First-principles data

Calculations on HfPtTe$_{4}$ (P2/m) with PBE+D3(BJ) yield a calculated E$_{g}$ of 0.00 eV.
Calculations on Ni3Cu3Sn2 (Pmm2) (+3% shear strain between [010] and [001]) with r²SCAN+rVV10 yield an average DOS within approximately ±0.2 eV of the Fermi level of 0.514 states/eV per atom.
Calculations on lanthanum aluminate (R3m) (keeping the InAlO$_{3}$ lattice) with r2SCAN meta-GGA yield a mean nearest-neighbour distance of 1.863 Å and a mean bond length between the La site and its 6 nearest neighbours of 2.251 Å.
With PBE+D3(BJ), we obtain for InGaBiF (P6$_{3}$mc) a mass density of 6.147 g/cm^3, a mean nearest-neighbour distance of 2.620 Å, a unit-cell parameter a of 4.393 Å, a c of 13.34 Å and a mean bond length between the F site and its 3 nearest neighbours of 2.537 Å.
With rev-vdW-DF2, we obtain for AlBN$_{2}$ (Pmma) (at p = 1.5 GPa) a volume per atom of 11.1 Å^3/atom.
Calculations on In$_{4}$AlP$_{5}$ (R3m) with DFT (PBEsol) yield a formation enthalpy of -0.26 eV per atom.
Calculations on Nb2W3 (Fmmm) (-1.5% biaxial strain in the (001) plane) with DFT (PBEsol) yield a d$_{max}$ from W to its first coordination shell of 3.213 Å and a strain perpendicular to the (001) plane of 1.485 %.
With PET-OMat-S (machine-learned potential), we obtain for manganese selenide (P6$_{3}$/mmc) (at p = 8 GPa) (remark: not the ground state) a volume per atom of 16.4 Å^3/atom. In experiments on MnSe (P63mc) at ambient pressure, the volume is 24.70 Å³/atom (diffraction).